DFT results

GaAl<sub>4</sub>AsSb<sub>4</sub> (space group Imm2) by r2SCAN meta-GGA => CBM effective mass 0.12 m_e
C<sub>6</sub>Cl<sub>4</sub>S<sub>4</sub> (space group P2<sub>1</sub>/c), +1.2% uniaxial strain parallel to [001] by r2SCAN+D3(BJ) => calculated bandgap energy 1.2 eV
HfRuRhIn (space group P4/nmm) by GGA-PBEsol (remark: doubtful) => mean density of states in a window of roughly ±0.4 eV centred on E<sub>F</sub> 0.238 states/eV per atom
TiV2NbO8 (space group P2/m), at 7.5 GPa by DFT-LDA => cell volume per atom 10 Å³ per atom
HfSnPtTe<sub>6</sub> (space group P3m1) by vdW-DF3-opt2 => mean density of states in a window of roughly ±0.2 eV centred on E<sub>F</sub> 0.394 states/eV per atom
TaW<sub>3</sub>Cu<sub>2</sub> (space group Cmmm), -1.5% uniaxial strain parallel to [010] by HSE06 hybrid DFT => mean density of states in a window of roughly ±0.2 eV centred on E<sub>F</sub> 0.535 states/eV per atom, E<sub>strained</sub> − E<sub>unstrained</sub> 2.487 meV per atom, σ (uniaxial, tension positive) -3.488 GPa
Ca<sub>3</sub>SiN<sub>3</sub> (space group R-3) by MACE-MPA-0+D3(BJ) (machine-learned potential) (remark: without LO-TO splitting) => highest phonon wavenumber at q = 0 (without LO–TO splitting) 681 cm⁻¹
HfO<sub>2</sub> (space group Pmn2<sub>1</sub>), +1.12% [100]/[010] shear strain by TASK (remark: doubtful) => CBM effective mass 1.13 m_e
SrCoInO<sub>6</sub> (space group P-31c) by r2SCAN-L (remark: doubtful: it includes the strain energy of another functional's geometry) => formation energy from the elements -1.3 eV/atom
MgGe<sub>2</sub>Sn<sub>2</sub>O<sub>5</sub> (space group Cm), cell parameters taken from MgCd<sub>2</sub>Sn<sub>2</sub>O<sub>5</sub> by GGA-PBEsol (remark: doubtful: a control may not isolate what it is meant to, or may not be quite as described) => CBM effective mass 0.58 m_e
C<sub>4</sub>H<sub>6</sub>N<sub>2</sub>S<sub>2</sub>Pb (space group Pmmn) by rVV10 => m<sub>h</sub>* (harmonic average over directions) 1.165 m_e, Hill shear modulus 5.82 GPa, modulus of elasticity (Hill average) 15.20 GPa, Hill-averaged Poisson ratio 0.307
Mg<sub>3</sub>CdGeO<sub>6</sub> (space group R3m) by r2SCAN meta-GGA => formation energy from the elements -2.0 eV/atom
C<sub>18</sub>H<sub>10</sub>Cl<sub>2</sub>N<sub>2</sub> (space group P2<sub>1</sub>/c) by rVV10 => formation energy from the elements -0.1 eV/atom
WOs<sub>2</sub>Ga (space group P4/mmm) by r2SCAN meta-GGA => ρ<sub>calc</sub> 18.29 g/cm³, ⟨d<sub>NN</sub>⟩ 2.637 Å, a 3.011 Å, c-axis length 6.352 Å, ⟨d⟩ from the Os site to its 14 NNs 2.832 Å
Mo<sub>3</sub>S<sub>4</sub>Se<sub>2</sub> (space group Cm), -1.5% (001) biaxial strain by PET-OMat-S+D3(BJ) (machine-learned potential) => E<sub>strained</sub> − E<sub>unstrained</sub> 3.393 meV per atom, average in-plane normal stress (+ tensile, − compressive) -2.051 GPa
CdTe (space group P6<sub>3</sub>/mmc), under an applied pressure of 4 GPa by r2SCAN meta-GGA => cell volume per atom 31 Å³ per atom; vs lab value: CdTe (F-43m) at ambient pressure: volume = 34.01 Å³/atom (diffraction)